DFT results

Within GGA-PBE, SnHf2Se6 (space group #71) is found to have a volume per atom of 24.6 A^3/atom.
Within PET-OMat-S (machine-learned potential), Sn2CoAu (space group #146) is found to have a volume per atom of 20.2 A^3/atom.
Within SevenNet-0+D3(BJ) (machine-learned potential), yavapaiite-type SnBaP2O8 (+1.6% axial strain in the [001] direction) is found to have a volume per atom of 14.5 A^3/atom. Measurements on unstrained SnBaP2O8 (C2/m) find a volume of 14.13 Å³/atom (293 K, diffraction).
Within GGA-PBE, SnSiO4 (space group #5) is found to have a volume per atom of 18.8 A^3/atom.
Y2Sc3N5 (space group Immm) was studied in GGA-PBEsol, where its volume per atom equals 12.4 A^3/atom.
Within GGA-PBE, Hf2SiN4 (space group I-42d) (+1.2% biaxial strain in the (001) plane) is found to have a volume per atom of 12.6 A^3/atom.
Within vdW-DF-C09, wurtzite GaP (space group #186) (-1.2% axial strain in the [11-20] direction) is found to have a volume per atom of 20.5 A^3/atom. When unstrained GaP (F-43m) is measured, the volume is 20.24 Å³/atom (diffraction).
Within PET-OMat-S (machine-learned potential), ZrO2 (space group C2/m) is found to have a volume per atom of 15.1 A^3/atom. When ZrO2 (P21/c) is measured, the volume is 11.88 Å³/atom (diffraction).
tetragonal WSi2 (space group I4/mmm) (-2% biaxial strain in the (001) plane) was studied in MACE-MPA-0 (machine-learned potential), where its volume per atom equals 13.1 A^3/atom. Experiment gives unstrained WSi2 (I4/mmm) a volume of 13.48 Å³/atom (diffraction).
Within PET-OMAD-S (machine-learned potential), anatase-type SnO2 (space group #141) is found to have a volume per atom of 13.7 A^3/atom. As measured, SnO2 (P42/mnm) has a volume of 11.92 Å³/atom (diffraction).
Within EAM (force field), FeCoPt (space group Imm2) (+1% uniaxial strain along [010]) is found to have a volume per atom of 12.1 A^3/atom.
Within GGA-PBEsol, CoFeCr2O6 (space group #146) (ε_biax = -1% in the (11-20) plane) is found to have a volume per atom of 9.2 A^3/atom.
Within GGA-PBEsol, SnMg2SiN4 (space group #82) (ε_biax = +3% in the (001) plane) is found to have a volume per atom of 12.4 A^3/atom.
GeSnO4 (space group P-4m2) was studied in MACE-MPA-0 (machine-learned potential), where its volume per atom equals 11.1 A^3/atom.
Within r²SCAN, Ge2SiN4 (space group #122) (ε_biax = -2.25% in the (100) plane) is found to have a volume per atom of 10.5 A^3/atom.
Within DFT-LDA, ZrS2 (space group #137) is found to have a volume per atom of 19.6 A^3/atom.
Within GGA-PBE, LuH3O3 (space group #173) is found to have a volume per atom of 8.5 A^3/atom.
Within GGA-PBE, CoPtCu2 (space group P2/m) is found to have a volume per atom of 12.9 A^3/atom.
ReTaS2Se2 (space group #156) was studied in DFT-LDA, where its volume per atom equals 18.5 A^3/atom.
Within MACE-MPA-0+D3(BJ) (machine-learned potential), PaYO4 (space group #141) (ε_biax = +3% in the (001) plane) is found to have a volume per atom of 13.5 A^3/atom.
Within r²SCAN, Al3Ga4N4Sb3 (space group #8) is found to have a volume per atom of 16.7 A^3/atom.
Pd4YSrC4 (space group #22) was studied in GGA-PBEsol, where its volume per atom equals 14.3 A^3/atom.
SiO2 (space group #180) (ε_biax = +3% in the (11-20) plane) was studied in BKS (force field), where its volume per atom equals 14.2 A^3/atom. As measured, unstrained SiO2 (P6222) has a volume of 13.23 Å³/atom (diffraction).
Y4S5O (space group #8) was studied in MACE-MPA-0+D3(BJ) (machine-learned potential), where its volume per atom equals 21.5 A^3/atom.
TaBiPb2O6 (space group #123) was studied in SevenNet-0 (machine-learned potential), where its volume per atom equals 15.7 A^3/atom.
Within r²SCAN, Ag5Li3O4 (space group #12) is found to have a volume per atom of 14.7 A^3/atom.
InGaP2 (space group P3m1) was studied in GGA-PBEsol, where its volume per atom equals 22.7 A^3/atom.
Within GGA-PBEsol, ZrNbCN (space group R3m) (+2% biaxial strain in the (0001) plane) is found to have a volume per atom of 11.8 A^3/atom.
zinc-blende TiC (space group #216) was studied in GFN1-xTB (tight binding), where its volume per atom equals 12.0 A^3/atom. Experiment gives TiC (Fm-3m) a volume of 10.13 Å³/atom (diffraction).
SnSi2CGe2 (space group #44) was studied in PET-OMat-S (machine-learned potential), where its volume per atom equals 19.7 A^3/atom.
SnHfSr2O6 (space group #83) (ε_biax = +1% in the (001) plane) was studied in DFT-LDA, where its volume per atom equals 13.3 A^3/atom.
Within PET-MAD-S 1.6+D3(BJ) (machine-learned potential), W4S5Se3 (space group #8) (Cm-type order, 45% pairs of dissimilar atoms) is found to have a volume per atom of 19.0 A^3/atom.